First-principles data

Sc2Pb3O5F2 [I4/mmm]
functional: GGA-PBEsol
theoretical smallest direct gap: 2.374 eV

Ga3AlP4 [Cm]
functional: HSE06@PBE
theoretical smallest direct gap: 2.328 eV

Ba2CaAs2 [Cmc21], +3.6% biaxial strain in the (001) plane, other dimensions held
functional: HSE06@PBE
theoretical smallest direct gap: 1.720 eV

lead tin oxide PbSnO3 [P4mm], same cell size and shape as PbTiO3
functional: HSEsol
theoretical smallest direct gap: 3.860 eV
observed: unstrained PbSnO3 (Fd-3m): band gap 2.8 eV (powder, UV-vis diffuse reflectance)

tungsten nitride WN2 [Fd-3m], [001] axis strained uniaxially by +4.5%
functional: HSE06@PBE
theoretical smallest direct gap: 1.481 eV

GeSi3O8 [P3m1]
functional: r²SCAN
theoretical smallest direct gap: 5.448 eV

SiGe5N8 [Pm], biaxially strained by -3% in the (010) plane
functional: HSE06@PBE
theoretical smallest direct gap: 4.516 eV

calcium titanium tin oxide Ca2TiSnO6 [P4/mmm]
functional: GGA-PBEsol
theoretical smallest direct gap: 2.357 eV

barium titanium tin oxide Ba2TiSnO6 [P4mm], same cell size and shape as Pb2TiSnO6
functional: GGA-PBE
theoretical smallest direct gap: 3.321 eV

Ge2ZrTiO6 [P4mm]
functional: GW (G0W0 from PBE)
theoretical smallest direct gap: 3.428 eV

GeSiN2O [P21], biaxially strained by +1.5% in the (100) plane
functional: GGA-PBEsol
theoretical smallest direct gap: 3.393 eV

AlB3N3P [Imm2], at 6 GPa
functional: HSE06@PBE
theoretical smallest direct gap: 2.852 eV